Calculations on HfWO4 (Cmmm) with r2SCAN+rVV10 (remark: the magnetic order is undecided) yield a magnetic moment of 0.00 μB per atom.
With DFT-HSE06, we obtain for Ca2Sn3O8 (R-3m) a calculated band gap of 4.22 eV.
Calculations on 1T-molybdenum(IV) sulfide with r2SCAN+D4 yield a formation energy of -0.70 eV per atom. As measured, MoS2 (P63/mmc) has a formation enthalpy of -276 kJ/mol.
With DFT-r2SCAN, we obtain for the (10-12) surface of TiMn2 (P63/mmc) a surface energy of 2.31 J/m².